Calculated properties

HSE06 hybrid DFT run on Mg4GeSe5 (I4/m) (remark: doubtful: the k-points may have missed a band edge, or a crossing of bands) finished: theoretical band-gap energy = 1.59 eV
MVS run on CdGePAs (I212121) finished: theoretical band-gap energy = 1.56 eV
DD-r2SCANH run on Cu2MgSiTe4 (I-42m) finished: theoretical band-gap energy = 1.59 eV
MN12-SX run on MnFeAl2 (#123) finished: theoretical band-gap energy = 0.00 eV
HSE06 hybrid DFT run on Cu2HgSnS2Se2 (C2) finished: theoretical band-gap energy = 0.61 eV
HSE06+D3(BJ) run on Sb2S2Se (#166), P = 3 GPa finished: theoretical band-gap energy = 0.40 eV; vs measured: Sb2S2Se (alloy, Pnma): band gap 1.42 eV (film, optical transmission)
HSE06 hybrid DFT run on KScS2 (#164) finished: theoretical band-gap energy = 2.90 eV
DFT-LDA run on KLaSrF6 (#143) finished: theoretical band-gap energy = 6.65 eV
DFT (PBEsol) run on Mg2HgZn2Se5 (R3m), +2% uniaxial strain along [11-20] finished: theoretical band-gap energy = 0.47 eV
DFT (PBEsol) run on BaCa2I2Br4 (#5) finished: theoretical band-gap energy = 4.25 eV
DFT-LDA run on CrMn2Ni (Fm-3m) (remark: doubtful) finished: theoretical band-gap energy = 0.00 eV
HSE06+D3(BJ) run on OI2 (#141) (remark: doubtful) finished: theoretical band-gap energy = 0.40 eV